Calculated properties

crystal, space group, system, lab value, theory, computed direct band gap [eV]
Ca2OsO6, P-3, on the lattice of Sr2OsO6, -, EV93, 1.259
ordered ZrS1.25Se0.75, Pm, -, -, optB88-vdW, 0.620
BaO, P63/mmc, -, "BaO (NaCl type, Fm-3m): smallest direct gap 3.98 eV (single crystal, 2 K, direct gap at X point)", DFT-LDA, 2.051
Sc2Se3, R-3, -, Sc2Se3 (Fddd): band gap 2.13 eV, DD-r2SCANH+SOC, 2.060
CaCd2ZnTe4, R3m, -, -, HSE06 hybrid DFT, 1.702
Ba4PbO5, I4, -, -, evGW0@r2SCAN, 3.777
Sr2CuInO3Te, P4/nmm, -, -, HSE06 hybrid DFT, 1.080
PoGa2S4, I4/m, +3.6% biaxial strain in the (001) plane, -, RS-DDH, 2.887
CaAuO2, C2/m, on the lattice of SrAuO2, -, DSH, 3.118
CdCN2, R-3m, "+1% biaxial strain in the (0001) plane, other dimensions held", -, DFT-LDA, 2.249
monoclinic ZrO2, P21/c, -, "smallest direct gap 5.3 eV (monoclinic, electron energy loss spectroscopy)", GW (G0W0 from HSE06), 5.707
RbKTe, P4/nmm, -, -, HSE06 hybrid DFT, 2.619